Computed values

monoclinic Hf6N5 (hafnium nitride) (space group #12)
functional: r²SCAN
volume per atom: 12.6 Å3/atom

monoclinic V12O29 (vanadium oxide) (space group #12)
functional: r²SCAN+U
remark: the magnetic order is undecided
magnetic moment per atom: 0.05 μB per atom

monoclinic V5Te8 (vanadium telluride) (space group #12)
functional: r²SCAN
incompressibility: 49 GPa

orthorhombic ZrTiN (zirconium titanium nitride) (space group #59)
functional: r²SCAN
incompressibility: 162 GPa

tetragonal HgLi2GeSe4 (space group #121)
functional: r²SCAN
ρ: 5.08 g/cm3
energy above the convex hull of competing phases: -2 meV/atom
cohesive energy (E_coh): 2.96 eV/atom
observed: HgLi2GeSe4 (orthorhombic, Pmn21): density = 5.119 g/cm³ (calculated from X-ray cell)

triclinic Ti5O9 (titanium oxide) (space group #2)
functional: HSE
theoretical bandgap: 1.51 eV

Ca5O4(OH)2 (space group P-3m1), scheme: MBD-FI, parts: layers
functional: HSE06 without dispersion (on r²SCAN+rVV10's structures)
HSE06 exfoliation energy without dispersion correction: 2.2 meV Å⁻²

Sr2CuCrO3S (space group P4/nmm)
functional: HSEsol
magnetic moment per atom: 0.00 μB per atom

spinel Al5CuS8
functional: r²SCAN
shear modulus of elasticity: 51 GPa
Young's modulus of elasticity: 130 GPa

orthorhombic calcium magnesium silicide (space group #62)
functional: r²SCAN
theoretical bandgap: 0.16 eV
observed: band gap = 0.26 eV (photoemission)

FeCoB (space group Ima2), double counting: fixed, bands: r2scan, kelvin: 600
functional: r²SCAN+DMFT at 600 K with a fixed double counting, paramagnetic
paramagnetic DMFT band gap: 0.0 eV
max. long-lived local moment mz (DMFT, PM phase): 1.17 μ_B
highest DMFT-calculated instantaneous local moment along the quantization axis: 2.04 μ_B

Zn2Sn2AsP3 (space group C2), (101) surface
functional: r²SCAN
surface energy: 0.83 J/m²

ilmenite-type NaNbO3 (space group R-3)
functional: r²SCAN
shear modulus of elasticity: 44 GPa
Young's modulus of elasticity: 112 GPa

V2MnGa (space group Immm)
functional: r²SCAN
volume per atom: 13.8 Å3/atom

orthorhombic LaAsS3 (space group #33)
functional: r²SCAN
formation enthalpy: -1.33 eV/atom

orthorhombic Nb-Co-Al compound NbCoAl (space group #63)
functional: GGA-PBEsol
incompressibility: 197 GPa

pilsenite (Bi4Te3)
functional: r²SCAN+D4
formation enthalpy: -0.20 eV/atom

MgMoN2 (space group P63/mmc), (10-13) surface
functional: r²SCAN
surface energy: 2.78 J/m²

delafossite CuSmO2
functional: r²SCAN
remark: 4f moments left out
magnetic moment per atom: 0.00 μB per atom

orthorhombic NiNd2O4 (space group #64)
functional: r²SCAN+U
formation enthalpy: -2.97 eV/atom

calcite-type aluminum orthoborate
functional: r²SCAN
ε_elec from r2SCAN: 3.04

brownmillerite GaScSr2O5
functional: the RPA on formation and cohesion (on r²SCAN's orbitals)
cohesive energy in the random-phase approximation: 5.57 eV/atom
RPA energy of formation ΔEf: -3.13 eV/atom

TaCo2B (space group Pnma)
functional: r²SCAN
incompressibility: 279 GPa

orthorhombic Ti-Sn compound Ti5Sn (space group #63), double counting: fixed, bands: pbesol, kelvin: 600
functional: PBEsol+DMFT at 600 K with a fixed double counting, paramagnetic
paramagnetic DMFT band gap: 0.0 eV
DMFT mass renormalization: 1.30
linear specific-heat coefficient γ (DMFT, per f.u.): 22.4 mJ/(mol K²)
max. long-lived local moment mz (DMFT, PM phase): 0.33 μ_B
highest DMFT-calculated instantaneous local moment along the quantization axis: 1.71 μ_B